Simulation summary

Crystal  Space group  System  Functional  Remark  Calculated smallest direct gap [eV]  measured
monoclinic GeSiO4  #4  -  DFT-PBEsol  -  4.129  -
orthorhombic KCuZrS3  #63  +2% biaxial strain in the (100) plane  TPSS  -  0.603  unstrained KCuZrS3 (Cmcm): band gap 1.4 eV (powder, diffuse reflectance)
trigonal LaLuO3 (lanthanum lutetium oxide)  #156  -  HSE06@PBE  -  6.418  LaLuO3 (Pnma): optical gap 5.6 eV (at an unstated temperature, on a single crystal)
Sn2Sc2Se5  Cm  -  DFT (r2SCAN)  -  1.246  -
Ge2PBr  -  two-dimensional (2D) nanosheet  DFT (LDA)  -  1.174  -
rhombohedral InAlPCl  #160  -  hybrid DFT (HSE06)  -  1.763  -
monoclinic Sn4SSeTe2  #6  -  HSE06@PBE  -  0.558  -
trigonal LaAlO3 (lanthanum aluminum oxide)  #156  -  DFT (LDA)  -  2.434  LaAlO3 (R-3c): band gap 5.6 eV (single crystal, optical measurement)
trigonal Al2BAs3  #156  -  PBEsol+D3(BJ)+SOC  -  0.215  -
trigonal tellurium  -  -  revPBE  doubtful: it relaxed to a cell whose proportions differ from the given one's by over 8%  0.458  band gap 0.33 eV
hexagonal SiGe  #187  at 1 GPa  DFT-PBE  doubtful: the gap is so narrow that the bands may be crossed or inverted  0.206  -
rhombohedral ScBi2GaO6  #146  -  LAK  -  3.767  -
rhombohedral ScGaBiAlO6  #146  -  r2SCAN0  -  5.404  -
Sr2SnTiO6  I4/m  -1.5% biaxial strain in the (100) plane, other dimensions held  GLLB-SC  -  5.603  -
cubic In3GaP4  #215  -1.2% uniaxial strain along [110]  PBE0@PBE  -  2.278  In0.75Ga0.25P (P63mc): band gap 1.6 eV (nanostructure, 10 K, photoluminescence assigned to band-to-band emission)
AlN (aluminum nitride)  -  -  DFT (LDA)  -  4.136  band gap 6.2 eV (wurtzite, 298 K)
tetragonal Cs2FBr  #123  -  HSE06@PBE  -  5.540  -
trigonal InGa5P5As  #156  -1% uniaxial strain along [0001]  revPBE  -  0.726  -
trigonal ZnGeN2 (zinc germanium nitride)  #156  +0.75% biaxial strain in the (0001) plane  hybrid DFT (HSE06)  -  0.451  unstrained ZnGeN2 (Pna21): band gap 3.2 eV
KZnCO3F  P-6m2  -  DFT (r2SCAN)  -  2.087  -
InBr  Cmcm  at 1.5 GPa  TASK  -  2.160  InBr (Cmcm) at ambient pressure: smallest direct gap 2.33 eV (2 K, polarised reflection)
trigonal HfSi4C5  #156  -  DFT-PBEsol  -  1.007  -
cubic AgCl (silver(I) chloride)  #225  on the lattice of AgBr  HSE06@PBE  -  3.820  unstrained AgCl (Fm-3m): smallest direct gap 5.1 eV (roughly, at an unstated temperature, from the absorption edge)
tetragonal Na2CdPbO4  #119  at 3 GPa  HSE03  -  2.446  -